Computed values

ordered AlAs₀.₈Sb₀.₂ (No. 119)
functional: B3LYP
calculated E_g: 2.43 eV

NiAg₅ (No. 65), +0.75% biaxial strain in the (001) plane
functional: DFT (LDA)
average DOS within approximately ±0.2 eV of the Fermi level: 0.394 states/eV per atom

V₃Sb (No. 223), on the lattice of V3Ge
functional: DFT-r2SCAN
average distance from each atom to its closest neighbor: 2.438 Å
average Sb-site bond length (12 nearest neighbors): 2.647 Å

ordered Mg₀.₅Cd₀.₅Se₀.₅S₀.₅ (No. 109)
functional: DFT-PBEsol
longitudinal sound velocity v_l (polycrystalline): 4.978 km/s
speed of sound (shear waves, polycrystal): 2.785 km/s
θ_D from the mean sound velocity: 339.9 K

NbRh₅ (No. 65)
functional: MS1
average DOS within approximately ±0.2 eV of the Fermi level: 0.685 states/eV per atom

BaSrAgBi (No. 216), at 2 GPa
functional: PBEsol+D3
remark: without LO-TO splitting
maximum zone-center phonon frequency (no LO-TO splitting): 113 cm^-1

CsHF (No. 12), at 3 GPa
functional: DFT-HSE06
calculated E_g: 7.34 eV

K₃Mg₂BiO₆ (No. 12)
functional: DFT-r2SCAN
average K-site bond length (6 nearest neighbors): 2.685 Å

AgAu₅In (No. 8)
functional: PET-OMAD-S (machine-learned potential)
mean atomic volume: 17.4 Å^3/atom

ordered MgS₀.₅Se₀.₅ (No. 166), -1% biaxial strain in the (0001) plane
functional: DFT-r2SCAN
E(ε) − E(0): 2.046 meV per atom
⟨σ_∥⟩ (tension positive): -1.705 GPa

NaLiAgSb (No. 216)
functional: DFT (LDA)
remark: without LO-TO splitting
maximum zone-center phonon frequency (no LO-TO splitting): 278 cm^-1

Mg3NP (Pm-3m)
functional: DFT-r2SCAN
enthalpy of formation: -0.88 eV atom⁻¹

ordered AlP₀.₂₅As₀.₂₅Sb₀.₅ (No. 160)
functional: DFT-PBEsol
calculated direct gap E_g,dir: 0.480 eV

Lu₅C (No. 166)
functional: DFT-PBEsol
elastic modulus C33: 113.7 GPa
elastic modulus C44: 17.78 GPa
ν_H: 0.269
longitudinal sound velocity v_l (polycrystalline): 3.078 km/s
speed of sound (shear waves, polycrystal): 1.729 km/s
θ_D from the mean sound velocity: 199.1 K

Pd₅Al₃ (No. 65)
functional: DFT-PBEsol
bulk modulus: 181 GPa

BaCdO₂ (No. 152)
functional: r2SCAN+D3(BJ)
calculated E_g: 2.13 eV

PdCdF6 (R-3)
functional: PET-OMAD-S (machine-learned potential)
remark: without LO-TO splitting
maximum zone-center phonon frequency (no LO-TO splitting): 574 cm^-1

scheelite lutetium vanadate
functional: mTASK
calculated E_g: 3.68 eV
measured: LuVO4 (I41/amd): band gap = 3.76 eV (optical absorption)

Nb3Mo3CuAl (Pmm2)
functional: PET-OMat-S (machine-learned potential)
enthalpy of formation: -0.02 eV atom⁻¹

reidite (ZrSiO4) (I41/a)
functional: DFT (LDA)
enthalpy of formation: -3.52 eV atom⁻¹
measured: ZrSiO4 (zircon, I41/amd): formation enthalpy = -2033.4 kJ/mol (298 K)

VRh3 (Pm-3m), +2.4% uniaxial strain along [001]
functional: DFT-HSE06
remark: without LO-TO splitting
maximum zone-center phonon frequency (no LO-TO splitting): 247 cm^-1

rhombohedral perovskite BiAlO₃, +2.4% biaxial strain in the (11-20) plane, other dimensions held
functional: MACE-MPA-0+D3(BJ) (machine-learned potential)
E(ε) − E(0): 11.18 meV per atom
⟨σ_∥⟩ (tension positive): 6.215 GPa

NiSnO3 (R-3), -1.5% uniaxial strain along [11-20]
functional: DFT-r2SCAN
lowest Γ-point phonon frequency excluding acoustic modes (imaginary reported as negative): 148.2 cm^-1

Ta₂Ru₃Al (No. 65)
functional: DFT-r2SCAN
mean atomic volume: 14.9 Å^3/atom